DFT results

| compound | symmetry | system | observed | theory | remark | result |
|---|---|---|---|---|---|---|
| In4TeSe2S | P3m1 | - | - | PBE+D3(BJ) | - | wavenumber of the lowest-lying optical phonon at the Brillouin zone centre (negative if imaginary) 16.16 cm⁻¹ |
| tantalum chromium carbide TaCrC2 | R-3m | - | - | PBE | - | magnetic moment 0.40 μB per atom |
| MoReS2Te2 | P-6m2 | - | - | PBE+rVV10L | - | density of electronic states g(E) within roughly 0.2 eV on either side of the Fermi level 0.365 states/eV per atom |
| Li2InPb | Fm-3m | - | - | PBE | doubtful | density of electronic states g(E) within roughly 0.2 eV on either side of the Fermi level 0.369 states/eV per atom; mean Fermi speed 11.10 10⁵ m/s |
| Al2B3N3P2 | Cm | at 5 GPa | - | r2SCAN | - | CBM effective mass 0.46 m₀ |
| SnGeBi4Te8 | - | sheet | - | r2SCAN | doubtful: it includes the strain energy of another functional's geometry | enthalpy of formation -0.22 eV per atom |
| CrPS4 (chromium thiophosphate) | C2/m | no spin | CrPS4 (C2/m): optical gap = 1.4 eV (optical absorption edge) | optB88-vdW | - | calculated energy band gap 0.00 eV |
| B3AlN2Sb2 | Pmm2 | - | - | PET-OMAD-S (machine-learned potential) | - | mean atomic volume 13.8 A^3/atom |